DFT results

formula  symmetry  system  lab value  method  remark  result
Br1 Rb1  #225  on the lattice of KBr  unstrained Br1 Rb1 (rock salt, Fm-3m): band gap 7.2 eV (mostly low-temperature values)  GW (G0W0 from PBE)  -  theoretical direct gap Eg,dir 7.233 eV
MoVC2  R-3m  -  -  PET-MAD-S 1.6 (machine-learned potential)  -  bulk modulus K 264 GPa
cubic double perovskite Ba₂MgWO₆  -  at 5 GPa  -  DFT-r2SCAN  -  theoretical bandgap 3.33 eV
C3 Nb1 Ta2  #139  on the lattice of ZrTa2C3  -  DFT-PBEsol  -  bulk resistivity × MFP, c direction 21.53 10⁻¹⁶ Ω m²
V2CN  P3m1  on the lattice of Nb2CN  -  vdW-DF2  -  net magnetization 0.75 μB/atom
cubic CdSe  #216  at 3 GPa  CdSe (zincblende, F-43m) at ambient pressure: band gap 1.7 eV (300 K)  GW (G0W0 from PBEsol)  -  theoretical direct gap Eg,dir 1.339 eV
Ca1 Li2 O4 Si1  #121  -  -  DFT-PBEsol  -  E_f -2.77 eV atom⁻¹
Ga1 In2 N3  #164  +2% biaxial strain in the (0001) plane  -  MACE-MPA-0 (machine-learned potential)  -  E(ε) − E(0) 10.66 meV atom⁻¹; average in-plane stress (tensile positive) 6.900 GPa
hawleyite (CdS)  -  +1% biaxial strain in the (111) plane  unstrained CdS (cubic, F-43m): band gap 2.41 eV  DFT-PBEsol  -  theoretical direct gap Eg,dir 0.902 eV
F3 I1 Rb4  #221  -  -  PET-OMAD-S (machine-learned potential)  -  bulk modulus K 16 GPa
hexagonal NbB₂  -  -  -  DFT-r2SCAN  -  bulk modulus K 296 GPa
breithauptite (NiSb)  P63/mmc  +3% uniaxial strain along [0001], other dimensions held  -  WC  -  density of electronic states g(E) within roughly 0.2 eV on either side of the Fermi level 0.499 states/eV per atom; mean Fermi velocity ⟨vF⟩ 6.306 10⁵ m/s
N4 Ti1 Zr3  #139  -  -  DFT-PBEsol  -  resistivity ρ at 300 K 18.1 uOhm cm
antifluorite Na₂Se  -  at 1 GPa  Na2Se (Fm-3m) at ambient pressure: volume 26.31 Å³/atom (diffraction)  MACE-MPA-0 (machine-learned potential)  -  volume 25.9 Å³/atom
Al2 Ga1 N1 P2  #156  -1.5% biaxial strain in the (0001) plane  -  DFT-r2SCAN  -  out-of-plane strain ε⊥ for the (0001) orientation 0.692 %
cubic ZrN  -  -2% biaxial strain in the (001) plane  -  DFT-PBE  -  ρλ perpendicular to the c-axis 6.420 10⁻¹⁶ Ω m²; bulk resistivity × MFP, c direction 6.739 10⁻¹⁶ Ω m²; E(ε) − E(0) 19.81 meV atom⁻¹; average in-plane stress (tensile positive) -13.58 GPa
Al4 Co1 Ni3  #229  -  -  DFT-PBE  doubtful: it includes the strain energy of another functional's geometry  ΔE_mix vs. Pm-3m NiAl and Pm-3m CoAl 11.31 meV atom⁻¹
tetragonal PbTiO3  P4mm  -  bulk modulus 85.7 GPa (tetragonal perovskite, X-ray diffraction)  DFT-PBEsol  doubtful  bulk modulus K 81 GPa
zincblende BP  -  +1.12% shear strain between [110] and [001]  -  GFN1-xTB (tight binding)  -  hole conductivity effective mass (directional harmonic mean) 0.238 m₀; E(ε) − E(0) 0.740 meV atom⁻¹; shear stress 1.779 GPa
L12 Pt3Zn  Pm-3m  -  -  DFT-r2SCAN  -  density of electronic states g(E) within roughly 0.4 eV on either side of the Fermi level 0.741 states/eV per atom
In2 Li1 Pt1  #225  -  -  DFT-PBEsol  -  bulk modulus K 99 GPa
Be1 Se1 Te1 Zn1  #160  -3% biaxial strain in the (0001) plane, other dimensions held  -  PET-MAD-S 1.6 (machine-learned potential)  -  E(ε) − E(0) 19.28 meV atom⁻¹; average in-plane stress (tensile positive) -4.897 GPa
L12 ScPt₃  #221  +1.5% uniaxial strain along [001]  -  RPBE  -  density of electronic states g(E) within roughly 0.2 eV on either side of the Fermi level 0.675 states/eV per atom; mean Fermi velocity ⟨vF⟩ 3.901 10⁵ m/s
fluorite CdF2  Fm-3m  at 3 GPa  CdF2 (Fm-3m) at ambient pressure: band gap 7.8 eV (an indirect gap, at an unstated temperature)  GW (G0W0 from PBE)  -  theoretical bandgap 5.55 eV